Calculated properties

HSE06+D3(BJ) gives ordered MoSe₁.₅Te₀.₂₅S₀.₂₅ (P1) a mean atomic volume of 19.8 Å^3/atom.
r2SCAN gives ZrAu₃ (Pmmn) (+3% isotropic strain within the (010) plane) a mean atomic volume of 18.7 Å^3/atom.
PBEsol predicts that Ir2Co8CuNi (C2) has a mean atomic volume of 11.2 Å^3/atom.
PBEsol gives IrC₆N₆H₃ (P3̄1m) a mean atomic volume of 13.9 Å^3/atom.
PET-OMat-S (machine-learned potential) gives ordered Mg₀.₂₅Hg₀.₇₅Se₀.₇₅Te₀.₂₅ (Amm2) a mean atomic volume of 31.4 Å^3/atom.
r2SCAN predicts that Mg₆NiGa₂ (P6̄2m) has a mean atomic volume of 18.6 Å^3/atom.
MEAM (force field) predicts that Mn₂Fe₅Co (Imm2) has a mean atomic volume of 11.8 Å^3/atom.
MACE-MPA-0+D3(BJ) (machine-learned potential) predicts that BaLaPSe (R3m) has a mean atomic volume of 31.3 Å^3/atom.
PET-OMat-S+D3(BJ) (machine-learned potential) gives C₄H₁₀N₂S₄ (P2₁/c) a mean atomic volume of 11.7 Å^3/atom.
PET-MAD-S 1.6 (machine-learned potential) gives BaAgCl₆ (C2/m) a mean atomic volume of 26.3 Å^3/atom.
PET-OMat-S (machine-learned potential) gives Zr2PdNi3Al2 (P3m1) a mean atomic volume of 15.4 Å^3/atom.
PBEsol gives Sr₆Ga₂O (Fm3̄m) a mean atomic volume of 31.0 Å^3/atom.
r²SCAN+rVV10 predicts that Ba₂NiAg₃Si₂ (P3m1) has a mean atomic volume of 23.5 Å^3/atom.
PET-MAD-S 1.6 (machine-learned potential) predicts that Au7Cu (Cmmm) (remark: doubtful: it relaxed to a cell whose proportions differ from the given one's by over 8%) has a mean atomic volume of 17.1 Å^3/atom.
PET-OMAD-S (machine-learned potential) predicts that CoPSe (P2₁/c) has a mean atomic volume of 14.5 Å^3/atom.
PBEsol gives SnPb2STe2 (P-3m1) a mean atomic volume of 29.9 Å^3/atom.
MACE-MPA-0 (machine-learned potential) gives V₅Sb₄ (I4/m) a mean atomic volume of 18.9 Å^3/atom.
r2SCAN predicts that Ag₂FeCuP₂O₈ (P4̄) has a mean atomic volume of 13.4 Å^3/atom.
MACE-MPA-0 (machine-learned potential) predicts that Mg2YAsO6 (R3) (R3 order with 23% unlike pairs) has a mean atomic volume of 11.1 Å^3/atom.
r2SCAN gives Ba₂NiSi₃ (P6̄2m) a mean atomic volume of 24.4 Å^3/atom.
HISS gives Cu6AlGe (P4/mmm) a mean atomic volume of 12.5 Å^3/atom.
PBEsol gives BeZnGe₂N₄ (I4̄) (remark: doubtful: it relaxed to a cell whose proportions differ from the given one's by over 8%) a mean atomic volume of 10.3 Å^3/atom.
PBEsol predicts that ZrRhAs (P4/nmm) has a mean atomic volume of 19.5 Å^3/atom.
AM05 predicts that delta-NbNi₃ has a mean atomic volume of 11.9 Å^3/atom. In experiments on it, the volume is 12.32 Å³/atom (diffraction).
rev-vdW-DF2 gives GaBN₂ (Aem2) (pressure: 4 GPa) a mean atomic volume of 10.0 Å^3/atom.
HSE06+D3 gives C₂As₄O₄Se₃ (C2/c) a mean atomic volume of 21.8 Å^3/atom.
r²SCAN+rVV10 predicts that C6H8Cl2N2Ni (P2/c) has a mean atomic volume of 10.7 Å^3/atom.
r2SCAN predicts that TaW₄Cr₄ (I4/mmm) (+2% isotropic strain within the (001) plane) has a mean atomic volume of 14.6 Å^3/atom.
r2SCAN predicts that BaZrAs₂ (P6₃/mmc) has a mean atomic volume of 26.8 Å^3/atom.
r2SCAN predicts that Mo3Mg (Pm-3n) has a mean atomic volume of 15.8 Å^3/atom.
r2SCAN gives Co₂Cu₂NiAl₅ (P1̄) a mean atomic volume of 12.0 Å^3/atom.
r2SCAN gives Ti₈NiCd₃ (P4/mmm) a mean atomic volume of 17.3 Å^3/atom.